Calculated properties

We ran WC on CsCo₂Se₂ (I4/mmm, no. 139) (remark: doubtful: the result may owe much to the strain of another method's geometry) and found that its spin polarization near EF is -37.41 % and its maximum site-projected spin moment is 1.869 μB. Experimentally, CsCo2Se2 (I4/mmm) has an ordered moment of 0.52 μB (single crystal, for Co, SQUID-VSM magnetisation).

We ran DFT-r2SCAN on B_C (site 1 of 3) in Ti₃MoC₃N (R3m, no. 160) (1/12 substitution) and found that its unit cell dimension a is 3.048 Å, its c is 29.97 Å, its average of the 6 shortest interatomic distances from the doping site is 2.178 Å and its change in cell volume per atom is 0.524 %.

We ran PET-OMat-S (machine-learned potential) on SnGe3S6SeTe (R3m) and found that its cell volume per atom is 22.6 A^3/atom.

When neutral Sb_P in ordered In₀.₅Ga₀.₅P₀.₂₅Sb₀.₇₅ (Amm2, no. 38) (32-atom cell, μi = μi(pure element)) is calculated with optB88-vdW (remark: doubtful: it includes the strain energy of another functional's geometry), the E_form is 0.16 eV.